With PET-OMat-S (machine-learned potential), we obtain for Ca2RuNiGe2 (P-4m2) a volume of 20.0 Å³/atom. Calculations on CuSeO3 (P-1) (at 8 GPa) with rVV10 (remark: not the ground state) yield a volume of 11.3 Å³/atom. Experimentally, CuSeO3 (P21/c) at ambient pressure has a volume of 13.36 Å³/atom (diffraction).